Computed values

Q: What does HSE give for CaGa<sub>2</sub>O<sub>4</sub> (P2<sub>1</sub>)?
A: The theoretical bandgap energy is 4.79 eV.

Q: What does HSE give for As<sub>2</sub>O<sub>7</sub>Ra<sub>2</sub> (P-1)?
A: The theoretical bandgap energy is 5.33 eV.

Task: estimate the r²SCAN result for AgAuS<sub>2</sub> (C2/m).
Answer: theoretical bandgap energy 0.06 eV

Task: estimate the HSE result for BaOSZn (Cmcm).
Answer: theoretical bandgap energy 3.38 eV
In the lab, it shows a band gap of 3.9 eV (powder, diffuse reflectance).